Simulation summary

crystal  space group  system  method  remark  result  lab value
AgAu3  No. 12  neutral O interstitial (O_i), 36-atom supercell, Au-rich conditions  SevenNet-0 (machine-learned potential)  -  defect formation energy 0.84 eV  -
(110)-oriented cubic KSF surface  -  film thickness 11.4 Å  HSE06@PBE  -  calculated smallest direct gap 8.988 eV  bulk K2SiF6 (Fm-3m): optical gap = 9.6 eV (powder, 7.3 K, exciton peak in synchrotron VUV luminescence excitation spectrum)
(010)-oriented As2HfMo surface  No. 44  film thickness 5.3 Å  DFT (PBEsol)  -  work function 4.45 eV  -
In2SSe  No. 160  isolated sheet, 2 layers thick  PBE+D3(BJ)  doubtful  IP 6.05 eV  -
(110)-oriented rock-salt titanium(III) nitride surface  No. 225  film thickness 5.9 Å  PET-OMat-S (machine-learned potential)  -  surface energy 2.68 J/m²  -
(001)-oriented Ag2PdSn surface  No. 59  film thickness 10.3 Å  DFT (PBE)  doubtful: it includes the strain energy of another functional's geometry  surface energy 0.68 J/m²  -
GeSb2Se4  No. 160  -  DFT-LDA  doubtful: the gap is so narrow that the bands may be crossed or inverted  calculated smallest direct gap 0.227 eV  -
aluminium nitride  -  (001)-oriented slab, thickness ≈ 10 Å, Sc substituted for the outermost Al  DFT (PBEsol)  -  mean NN distance 2.023 Å; vertical distance between the top and bottom atoms 8.405 Å; dNN between a substituted site and the rest of the film 2.028 Å  -
MoN2Ta  No. 164  -  DFT (PBEsol)  -  electronic density of states near the Fermi level (within about 0.4 eV) 0.423 states/eV per atom  -
GaLi2  No. 63  neutral Ga on the Li site (Ga_Li) (8-fold site), 36-atom host supercell  DFT (PBEsol)  -  electronic density of states near the Fermi level (within about 0.4 eV) 0.227 states/eV per atom  -
Ge2BiSbTe5  Cm  (010) surface, 6.2 Å film  DFT (PBE)  -  mean NN distance 2.794 Å; slab thickness between the outermost nuclei 3.618 Å; minimum nearest-neighbour distance 2.711 Å  -
HfZr2CN2  P3m1  neutral Hf vacancy, 24-atom cell, from the pure elements  vdW-DF-C09  doubtful: it includes the strain energy of another functional's geometry  defect formation energy 6.02 eV  -
LaRu2Si2  No. 139  neutral Si vacancy (V_Si), 25 atoms per supercell, pure elements as reference  DFT (PBE)  doubtful: it includes the strain energy of another functional's geometry  defect formation energy 4.28 eV  -
N3NbTa2  No. 174  Hf-on-Nb substitution (Hf_Nb), 1 of 6 replaced  DFT (PBE)  -  unit cell dimension a 5.242 Å; unit cell dimension c 2.928 Å; average bond length at the dopant site (6 nearest neighbors) 2.212 Å; relative variation of the volume per atom 0.461 %  -
titanium(IV) oxide-II  -  neutral Ti vacancy (V_Ti), 24-atom supercell, O-rich conditions  r²SCAN+rVV10  doubtful: it includes the strain energy of another functional's geometry  defect formation energy 5.91 eV  -
C2ScTa  No. 194  neutral Ta on the Sc site (Ta_Sc), 32-atom host supercell  DFT (PBEsol)  -  electronic density of states near the Fermi level (within about 0.4 eV) 0.292 states/eV per atom  -
Mo  Im-3m  (110) surface, 4.4 Å film  WC  -  electronic density of states near the Fermi level (within about 0.2 eV) 1.020 states/eV per atom  -
LaSi2TaO8  I-4m2  (100) surface, 6.9 Å film  DFT (PBEsol)  -  mean NN distance 1.730 Å; slab thickness between the outermost nuclei 6.021 Å; minimum nearest-neighbour distance 1.579 Å  -
GeSiCSn  P3m1  (11-20) surface, 7.5 Å film  DFT (PBE)  -  mean NN distance 2.064 Å; slab thickness between the outermost nuclei 6.940 Å; minimum nearest-neighbour distance 1.784 Å  -
zirconium(IV) oxide  No. 68  neutral Kr interstitial (Kr_i), +2% biaxial (110) strain, 24-atom supercell, Zr-rich conditions  SevenNet-l3i5 (machine-learned potential)  -  defect formation energy 9.12 eV  -
GaAl3PSb2As  Pm  -  rSCAN  doubtful: it includes the strain energy of another functional's geometry  alloy formation enthalpy from the Amm2 parent compounds GaAl3PSb3 and GaAl3PAs3 22.91 meV per atom  -
(010)-oriented NiPtSi2 surface  No. 26  film thickness 11.7 Å  DFT (PBE)  -  work function 4.69 eV  -
tin(II) oxide  -  As-on-O substitution (As_O) in a sheet, x_As = 25%  DFT (PBE)  -  calculated HOMO-LUMO gap 0.000 eV  -
(10-11)-oriented In2Na surface  No. 191  film thickness 5.5 Å  PBE+D3  -  calculated energy band gap 0.00 eV  -